Task: estimate the r²SCAN result for a Re atom occupying a Sr lattice site (Re_Sr) in tetragonal SrCuO2 (1 out of 8).
Answer: lattice constant a 3.928 Å, lattice constant c 3.322 Å, mean distance from the doped site to its 8 nearest neighbours 2.164 Å and change in volume per atom -2.581 %

As measured, NbIr (P4/mmm) has a = 2.848, c = 3.863 Å (diffraction) and a density of 15.2 g/cm³ (L1_0).
Task: estimate the r²SCAN result for CuAu-type NbIr.
Answer: lattice constant a 2.862 Å, lattice constant c 3.868 Å, density 14.95 g/cm³, mean distance to the nearest neighbour 2.799 Å and shortest distance between two atoms 2.799 Å

Q: What does GGA-PBEsol give for a Mn atom occupying an Ir lattice site (Mn_Ir) (site 3 of 3) in intermetallic WIr2Co (space group Amm2, no. 38) (1 out of 16)?
A: The lattice constant a is 4.253 Å, the lattice constant b is 5.402 Å, the lattice constant c is 9.258 Å, the mean distance from the doped site to its 12 nearest neighbours is 2.626 Å and the change in volume per atom is -0.954 %.

Q: What does r²SCAN give for an Au atom occupying an Ir lattice site (Au_Ir) in intermetallic CaIr4Zn8 (space group I4/mmm, no. 139) (doped with 25% gold)?
A: The lattice constant a is 8.654 Å, the lattice constant c is 5.554 Å, the mean distance from the doped site to its 10 nearest neighbours is 2.705 Å and the change in volume per atom is 2.149 %.

Task: estimate the r²SCAN result for an As atom occupying a Te lattice site (As_Te) in Li8TeS3 (space group Pm-3m, no. 221) (1 out of 4).
Answer: lattice constant a 5.871 Å and change in volume per atom -1.303 %

Task: estimate the r²SCAN result for Sn substituting for Si in K2SiAs2 (space group Ibam) (1 in 10).
Answer: lattice constant a 7.016 Å, lattice constant b 13.34 Å, lattice constant c 6.422 Å, mean distance from the doped site to its 4 nearest neighbours 2.607 Å and change in volume per atom 1.409 %

Task: estimate the r²SCAN result for a Pd atom occupying a Sn lattice site (Pd_Sn) in Sr2SnO4 (strontium tin oxide) (space group P42/ncm, no. 138) (1 out of 4).
Answer: lattice constant a 5.717 Å, lattice constant c 12.52 Å, mean distance from the doped site to its 6 nearest neighbours 2.013 Å and change in volume per atom -1.818 %

Task: estimate the r²SCAN result for a Tl atom occupying a Pb lattice site (Tl_Pb) (site 2 of 2) in Pb6S5 (lead sulfide) (space group C2/m, no. 12) (1 out of 18) (remark: doubtful: the cells may differ in a second way, such as a distortion that only some of them made, so their differences needn't come from the stated change).
Answer: lattice constant a 7.227 Å, lattice constant b 12.53 Å, lattice constant c 7.311 Å, mean distance from the doped site to its 5 nearest neighbours 3.129 Å and change in volume per atom 1.440 %

Q: What does r²SCAN give for a Zn atom occupying an Al lattice site (Zn_Al) (site 2 of 4) in intermetallic TiCo2Ni3Al4 (space group P4mm, no. 99) (doped with 25% zinc)?
A: The lattice constant a is 2.825 Å, the lattice constant c is 14.83 Å, the mean distance from the doped site to its 8 nearest neighbours is 2.471 Å and the change in volume per atom is -0.112 %.

Q: What does r²SCAN give for a Ta atom occupying a Nb lattice site (Ta_Nb) in intermetallic Nb2WCo9 (space group P4/mmm, no. 123) (1 out of 8)?
A: The lattice constant a is 3.589 Å, the lattice constant c is 10.75 Å, the mean distance from the doped site to its 12 nearest neighbours is 2.549 Å and the change in volume per atom is -0.013 %.

Task: estimate the r2SCAN+D3(BJ) result for Pt3Se4Te2 (space group Cm, no. 8).
Answer: lattice constant a 12.27 Å, lattice constant b 3.849 Å, lattice constant c 8.410 Å, density 9.704 g/cm³, mean distance to the nearest neighbour 2.560 Å and β of the conventional cell 94.87 °

Task: estimate the r²SCAN result for a W atom occupying a Cu lattice site (W_Cu) in 3R delafossite YCuO2 (1 out of 13).
Answer: lattice constant a 3.524 Å, lattice constant c 16.99 Å, mean distance from the doped site to its 2 nearest neighbours 1.870 Å and change in volume per atom -0.546 %

Task: estimate the r2SCAN+D3(BJ) result for Ru substituting for Ta (site 2 of 2) in 4Hb-TaSe2 (space group P63/mmc) (1 in 12).
Answer: lattice constant a 3.451 Å, lattice constant c 25.31 Å, mean distance from the doped site to its 6 nearest neighbours 2.534 Å and change in volume per atom -0.348 %

Q: What does GGA-PBEsol give for a C atom occupying a N lattice site (C_N) in UNCl (space group P4/nmm, no. 129) (1 out of 8)?
A: The lattice constant a is 3.812 Å, the lattice constant c is 6.974 Å, the mean distance from the doped site to its 4 nearest neighbours is 2.230 Å and the change in volume per atom is -0.093 %.

Task: estimate the r²SCAN result for a Mo atom occupying a Ta lattice site (Mo_Ta) in intermetallic ScTaCr4 (space group F-43m, no. 216) (doped with 25% molybdenum).
Answer: lattice constant a 6.942 Å, mean distance from the doped site to its 16 nearest neighbours 2.902 Å and change in volume per atom -0.736 %

Task: estimate the r²SCAN result for Sb substituting for Te in MgZn3Se3Te (space group P3m1) (1 in 4).
Answer: lattice constant a 4.112 Å, lattice constant c 13.66 Å, mean distance from the doped site to its 4 nearest neighbours 2.576 Å and change in volume per atom -0.335 %

Q: What does r²SCAN give for W substituting for Zr in Zr2RhPt3Si4 (space group P-4m2) (1 in 8)?
A: The lattice constant a is 3.852 Å, the lattice constant c is 10.64 Å, the mean distance from the doped site to its 12 nearest neighbours is 2.930 Å and the change in volume per atom is -0.657 %.

In the lab, MgWO4 (P2/c) shows a = 4.689, b = 5.675, c = 4.928 Å (wolframite, powder x-ray diffraction, on the paper's own axes).
Q: What does HSE give for huanzalaite (MgWO4)?
A: The lattice constant a is 4.691 Å, the lattice constant b is 5.685 Å, the lattice constant c is 4.918 Å and the β of the conventional cell is 90.67 °.

Q: What does r²SCAN give for Na substituting for Nb in Nb3Ir (space group Pm-3n) (1 in 24)?
A: The lattice constant a is 5.149 Å, the mean distance from the doped site to its 14 nearest neighbours is 3.006 Å and the change in volume per atom is -0.066 %.

Task: estimate the r²SCAN result for Mg substituting for In in In2Ga2PAs3 (space group Cmm2) (1 in 8).
Answer: lattice constant a 8.174 Å, lattice constant b 8.214 Å, lattice constant c 5.887 Å, mean distance from the doped site to its 4 nearest neighbours 2.553 Å and change in volume per atom -0.546 %

Q: What does r²SCAN give for Zn substituting for In (6-fold site) in In3S4 (space group I41/amd) (1 in 12) (remark: doubtful: the k-mesh, or the interpolation on it, may be too coarse)?
A: The lattice constant a is 7.749 Å and the lattice constant c is 10.96 Å.

Task: estimate the r²SCAN result for intermetallic YPt5Pd2 (space group Pbam, no. 55).
Answer: lattice constant a 5.647 Å, lattice constant b 11.48 Å and lattice constant c 4.000 Å

As measured, NaO2Cl (C2/c) has b = 6.442 Å (diffraction, on the paper's own axes).
Task: estimate the HSE result for NaO2Cl (space group C2/c).
Answer: lattice constant a 6.562 Å, lattice constant b 6.569 Å and lattice constant c 6.472 Å

Task: estimate the r²SCAN result for Zr substituting for Ba (7-fold site) in Ba3Zn3Ga (space group P-1) (1 in 12).
Answer: lattice constant a 5.059 Å, lattice constant b 6.040 Å, lattice constant c 15.00 Å, mean distance from the doped site to its 7 nearest neighbours 3.194 Å and change in volume per atom -3.885 %

Q: What does r²SCAN give for a Pt atom occupying a Rh lattice site (Pt_Rh) in intermetallic HfRhNi4 (space group F-43m, no. 216) (1 out of 4)?
A: The lattice constant a is 6.679 Å, the mean distance from the doped site to its 16 nearest neighbours is 2.808 Å and the change in volume per atom is 0.304 %.

Task: estimate the r2SCAN+D3(BJ) result for In3Ga5Se8 (indium gallium selenide) (space group P3m1, no. 156).
Answer: lattice constant a 3.848 Å and lattice constant c 32.87 Å

Q: What does r²SCAN give for a Hf atom occupying a Ti lattice site (Hf_Ti) in TiCoSi (titanium cobalt silicide) (space group P-62m, no. 189) (1 out of 9)?
A: The lattice constant a is 5.993 Å, the lattice constant c is 3.721 Å, the mean distance from the doped site to its 15 nearest neighbours is 2.844 Å and the change in volume per atom is 1.333 %.

Q: What does r²SCAN give for a Sb atom occupying a Ti lattice site (Sb_Ti) in Ruddlesden–Popper Sr3Ti2O7 (1 out of 8)?
A: The lattice constant a is 3.922 Å, the lattice constant c is 20.36 Å, the mean distance from the doped site to its 6 nearest neighbours is 1.961 Å and the change in volume per atom is 1.119 %.

Task: estimate the r²SCAN result for Ge3Si13 (space group P1, no. 1).
Answer: lattice constant a 5.482 Å, lattice constant b 6.711 Å and lattice constant c 10.26 Å

Task: estimate the r²SCAN result for an In atom occupying a Hf lattice site (In_Hf) (site 2 of 2) in Ba4Hf3S10 (barium hafnium sulfide) (space group I4/mmm, no. 139) (1 out of 6).
Answer: lattice constant a 4.986 Å, lattice constant c 35.60 Å, mean distance from the doped site to its 6 nearest neighbours 2.567 Å and change in volume per atom 0.566 %

Q: What does r²SCAN give for Ga6PSb5 (space group Pm, no. 6)?
A: The lattice constant a is 7.377 Å, the lattice constant b is 4.259 Å and the lattice constant c is 10.42 Å.

Q: What does HSE give for Zn2SnGeAs4 (space group I-4, no. 82)?
A: The lattice constant a is 5.792 Å, the lattice constant c is 11.51 Å, the density is 5.348 g/cm³, the mean distance to the nearest neighbour is 2.477 Å and the shortest distance between two atoms is 2.450 Å.